* silver bismuth telluride AgBiTe2 [#166], substitutional I impurity at the Te site, 1 out of 14: r²SCAN substitution energy -0.03 eV
* chalcopyrite MgSiAs2 [#122], substitutional Cr impurity at the Si site, 1 out of 16: ωB97X calculated widest gap near the Fermi level 5.344 eV, calculated gap between filled and empty levels 5.344 eV, net spin moment of the cell 2 μB, largest spin moment on one atom 2.940 μB [experiment: undoped MgSiAs2 (I-42d): band gap 1.83 eV]
* lanthanum yttrium lutetium phosphide La2Y2LuP5 [#12]: DFT-LDA (remark: doubtful: it includes the strain energy of another functional's geometry) formation energy -1.56 eV/atom
* yttrium platinum nickel carbide Y2PtNiC [#123], substitutional Pd impurity at the Ni site, 1 out of 6: GGA-PBEsol density of states within about 0.4 eV of the Fermi level 0.499 states/eV per atom
* Mo3VSe7Te [#8]: HSE06+D3(BJ) density of states within about 0.4 eV of the Fermi level 0.319 states/eV per atom
* KZrF5 [Immm], (001) surface, 9.1 Å film: r²SCAN electron affinity 3.22 eV
* Cr2TeO6, film with its surfaces parallel to the (001) planes, t ≈ 9 Å, outermost O atoms replaced with S: HSE12s largest spin moment on one atom 2.600 μB
* Pt-Zn-Al compound PtZn2Al [#194], substitutional Ge impurity at the Al site, 1 out of 8: PET-MAD-S 1.6 (machine-learned potential) substitution energy 1.02 eV
* Heusler MnCo2Ge, substitutional Mg impurity at the Mn site, 1 out of 8: r²SCAN density of states within about 0.4 eV of the Fermi level 0.413 states/eV per atom, spin polarisation near the Fermi level 46.96 %, net spin moment of the cell 35.43 μB, largest spin moment on one atom 3.275 μB
* Ba-Pt-Cu-Ga compound BaPt2CuGa4 [#166]: rev-vdW-DF2 density of states within about 0.2 eV of the Fermi level 0.434 states/eV per atom
* NbPd2Al3 [P4/mmm], (101) surface, 14.1 Å film: DFT-LDA work function 4.46 eV
* Ir-Ni compound Ir2Ni [#139], (101) slab, 10.4 Å thick film: GGA-PBEsol density of states within about 0.2 eV of the Fermi level 1.386 states/eV per atom
* CdPb3SSeTe2 [#69]: PET-OMAD-S (machine-learned potential) (remark: doubtful: the cell and its end members may not have kept one structure) energy of mixing from Pb4SSeTe2 and Cd4SSeTe2 in the Pmmm structure -4.267 meV/atom
* scandium oxide Sc4O [#64], (110) slab, 8.4 Å thick film: GGA-PBEsol surface energy 1.63 J/m2
* aluminum sulfide AlS [#58]: PET-MAD-S 1.6 (machine-learned potential) bulk modulus 38 GPa
* Mg2V3O8 [C2/m]: HISS calculated band gap 2.74 eV
* Rh-Sn compound RhSn2 [#140], substitutional Zr impurity at the Rh site, 1 out of 8: WC (remark: doubtful: it includes the strain energy of another functional's geometry) substitution energy 0.49 eV
* lead selenide PbSe [#194], (10-10) slab, 3.6 Å thick film: PET-OMAD-S (machine-learned potential) surface energy 0.48 J/m2
* francium rubidium manganese fluoride FrRbMnF6 [#216], (110) slab, 9.4 Å thick film: HSE largest spin moment on one atom 2.659 μB
* Ga3AlP2As2 [#35], substitutional Te impurity at the P site, 1 out of 8: HSE calculated widest gap near the Fermi level 1.899 eV, calculated gap between filled and empty levels 0.000 eV
* InAlGaAs2Sb [P1]: GGA-PBEsol (remark: doubtful: it relaxed to a cell whose proportions differ from the given one's by over 8%) formation energy -0.22 eV/atom
* ordered In0.5Ga0.5N [#38], substitutional Pb impurity at the In site (site 2 of 3), 1 out of 8: DFT-LDA calculated gap between filled and empty levels 0.000 eV
* Li4Y3LuPt4Ge4 [#215]: GGA-PBEsol calculated band gap 0.59 eV
* La-Cu-Zn compound La5Cu4Zn [#123], (101) slab, 3.5 Å thick film: HSE (remark: doubtful: it includes the strain energy of another functional's geometry) surface energy 1.09 J/m2